Q: What does HSE06 give for alpha-CuInSe₂?
A: The calculated band-gap energy is 0.75 eV.
In the lab, it shows a band gap of 1.02 eV (chalcopyrite, approximate).

Q: What does PBEsol give for Ag₅Cl₃Br₂ (100) (Immm, No. 71) (7.8 Å film)?
A: The electron affinity is 4.67 eV.

Q: What does r2SCAN give for InBNSb (11-20) (R3m, No. 160) (7.2 Å film)?
A: The density of states within about 0.2 eV of the Fermi energy is 0.213 states/eV per atom.

Q: What does PBE give for a neutral oxygen interstitial (Oᵢ) in GaAl₅N₆ (Cm, No. 8) (36-atom cell)?
A: The max. displacement of host atoms is 0.635 Å.

Q: What does rev-vdW-DF2 give for C (Fmmm, No. 69)?
A: The mean atomic volume is 8.8 Å³/atom.
Measurements on C (Fmmm) find a volume of 8.74 Å³/atom (diffraction).

Q: What does PBEsol give for a free-standing 2D crystal of HfSSe (P2/m, No. 10) (3 layers)?
A: The ionisation energy is 5.72 eV.

Task: estimate the LDA result for B1 GaAs.
Answer: incompressibility 83 GPa
Measurements on GaAs (F-43m) find a bulk modulus of 74.8 GPa (single crystal, 300 K, from single-crystal elastic constants).

Task: estimate the PBE result for AgCuAl (11-20) (R3m, No. 160) (5.7 Å film).
Answer: density of states within about 0.2 eV of the Fermi energy 0.382 states/eV per atom

Q: What does r2SCAN give for the (111) surface of Ag (Fm-3m) (14.4 Å film)?
A: The work function Φ is 4.39 eV.
As measured, it has a work function of 4.6 eV (fcc, (111) face, 300 K, UPS secondary electron cutoff).

Task: estimate the PBE+D3(BJ) result for CaCd₂Sb₂ (10-11) (P-3m1, No. 164) (14.2 Å film).
Answer: ionisation energy 4.30 eV

Task: estimate the PBEsol result for Ba2Sc4HfZrO12 (Pm).
Answer: mean atomic volume 12.5 Å³/atom

Q: What does PBEsol give for a neutral hydrogen interstitial (Hᵢ) in W₂Mo₂Ge₃Si₅ (Pm, No. 6) (24-atom cell, from the pure elements)?
A: The defect formation enthalpy ΔHf is 1.08 eV.

Task: estimate the PET-OMat-S+D3(BJ) (machine-learned potential) result for AlIn2Ga9N12 (P31m).
Answer: Hill-averaged shear modulus GH 97.62 GPa, Hill-averaged Young's modulus 245.3 GPa, highest zone-center phonon frequency of the computed cell 746.3 cm⁻¹, formation energy referenced to the P3m1 phases of InGa₃N₄ and AlGa₃N₄ -9.403 meV/atom, Poisson's ratio νH in the Hill approximation 0.256 and hardness (Vickers, empirical estimate) 14.74 GPa

Task: estimate the PBEsol result for FePdNi (Imm2, No. 44).
Answer: density of states within about 0.2 eV of the Fermi energy 0.729 states/eV per atom, Fermi-surface average of vF 3.721 10⁵ m/s, spin polarization near the Fermi level -57.07 % and largest atomic spin magnetic moment 2.854 Bohr magnetons

Q: What does PBE+D3(BJ) give for WMo₂VSe₈ (P-6m2, No. 187)?
A: The density of states within about 0.4 eV of the Fermi energy is 0.176 states/eV per atom, the spin polarization near the Fermi level is -21.36 % and the largest atomic spin magnetic moment is 0.811 Bohr magnetons.

Task: estimate the SCAN result for SnSiO₄ (010) (Cmmm, No. 65) (12.8 Å film) (remark: doubtful: it includes the strain energy of another functional's geometry).
Answer: γ_surf 1.45 J m-2

Task: estimate the rev-vdW-DF2 result for InGa5Te6 (Cm).
Answer: harmonic average of the effective mass of holes over crystal directions 0.236 m_e

Q: What does WC give for Al₅PAs₄ (11-20) (R3m, No. 160) (6.0 Å film)?
A: The ionisation energy is 5.41 eV.

Task: estimate the RPBE result for FeCu (P4/mmm, No. 123).
Answer: calculated band-gap energy 0.00 eV

Q: What does r2SCAN give for HgGa₂Te₄ (I-42m, No. 121)?
A: The D_calc is 6.225 g/cm^3, the mean nearest-neighbor separation is 2.683 Å, the cell parameter a is 5.992 Å, the lattice constant c is 12.64 Å and the average distance from Ga to its 4 nearest neighbors is 2.658 Å.
Measurements on it find a = 6.025, c = 12.037 Å (β). Measurements on HgGa2Te4 (I-4) find a density of 6.42 g/cm³ (direct experimental density, not x-ray).

Task: estimate the PBEsol result for the (11-20) surface of CSi2 (P3m1) (4.8 Å film).
Answer: work function Φ 5.15 eV

Q: What does MACE-MPA-0 (machine-learned potential) give for In5GaAs4N2 (P1)?
A: The formation energy is -0.10 eV/atom.

Q: What does revPBE give for a neutral nitrogen vacancy (V_N) (site 5 of 5) in Al₆N₅P (P3m1, No. 156) (36-atom cell)?
A: The density of states within about 0.4 eV of the Fermi energy is 0.162 states/eV per atom.

Q: What does revPBE+D3(BJ) give for a neutral iodine vacancy (V_I) (4-fold site) in Li₄SrSe₂I₂ (P4/mmm, No. 123) (36-atom cell)?
A: The calculated largest spacing between adjacent energy levels near the Fermi level is 1.510 eV and the calculated ε(lowest unoccupied) − ε(highest occupied) is 0.467 eV.